First-principles data

Calculations on trigonal Sn2(BO3)F (P321) with r2SCAN+rVV10 yield a calculated least direct gap of 2.94 eV. With DFT (r2SCAN), we obtain for triclinic LiB5CH5 (P-1) a calculated least direct gap of 4.01 eV. With r2SCAN+rVV10, we obtain for monoclinic Bi(BF4)F2 (P21) a calculated least direct gap of 5.89 eV. With hybrid DFT (HSE06), we obtain for monoclinic CdSb2S4 (C2/m) a calculated least direct gap of 2.12 eV. With hybrid DFT (HSE06), we obtain for orthorhombic LaBN2 (Cmc21) a calculated least direct gap of 3.25 eV. Calculations on orthorhombic lead yttrium copper selenide (PbYCuSe3) (Cmcm) with hybrid DFT (HSE06) yield a calculated least direct gap of 2.16 eV and a calculated band gap with spin-orbit coupling of 1.66 eV. With hybrid DFT (HSE06), we obtain for Sr2MgMoO6 (I4/m) a calculated least direct gap of 3.67 eV, a density of 5.31 g/cm³ and an energy above competing phases of -18 meV/atom. Experimentally, it has a band gap of 2.7 eV (powder, diffuse reflectance). Calculations on NaAlB2O5 (P1) with hybrid DFT (HSE06) yield a calculated least direct gap of 6.73 eV. With hybrid DFT (HSE06), we obtain for orthorhombic BaSbO2Cl (Cmcm) a calculated least direct gap of 3.99 eV. Calculations on tetragonal ThNI (P4/nmm) with hybrid DFT (HSE06) yield a calculated least direct gap of 3.72 eV. Calculations on durangite (NaAl(AsO4)F) with hybrid DFT (HSE06) yield a calculated least direct gap of 6.01 eV. With DFT (r2SCAN), we obtain for monoclinic sodium molybdenum nitride (Na3MoN3) (Cc) a calculated least direct gap of 1.86 eV. With hybrid DFT (HSE06), we obtain for CoP2 (P21/c) a calculated least direct gap of 0.77 eV. As measured, it has a band gap of 0.34 eV (powder, temperature dependence of resistivity). Calculations on tetragonal lithium copper indium sulfide (LiCuIn2S4) (I-4) with hybrid DFT (HSE06) yield a calculated least direct gap of 2.07 eV, a density of 4.02 g/cm³ and an energy above competing phases of 3 meV/atom. With hybrid DFT (HSE06), we obtain for monoclinic sodium palladium chloride (Na2PdCl4) (C2/m) a calculated least direct gap of 3.00 eV. With DFT (r2SCAN), we obtain for SrCd2Sb2 (P-3m1) a calculated least direct gap of 0.39 eV. With DFT (r2SCAN), we obtain for tetragonal SrC4O4 (I-4m2) a calculated least direct gap of 2.72 eV. Calculations on La3HoO4Te2 (P4mm) with DFT (r2SCAN) (remark: 4f levels left out) yield a calculated least direct gap of 2.39 eV. Calculations on monoclinic Ga2GeO5 (C2/m) with hybrid DFT (HSE06) yield a calculated least direct gap of 4.65 eV. Calculations on tetragonal Ca6SnN2Se (P4/mmm) with hybrid DFT (HSE06) yield a calculated least direct gap of 0.71 eV and a density of 3.43 g/cm³. With hybrid DFT (HSE06), we obtain for hexagonal sodium hydride (NaH) (P63/mmc) a calculated least direct gap of 3.73 eV. With hybrid DFT (HSE06), we obtain for BiBrF2 (P-3m1) a calculated least direct gap of 2.82 eV. With hybrid DFT (HSE06), we obtain for orthorhombic BeNH (Pmn21) a calculated least direct gap of 5.25 eV. With hybrid DFT (HSE06), we obtain for antiperovskite Ca3BiN a calculated least direct gap of 1.05 eV.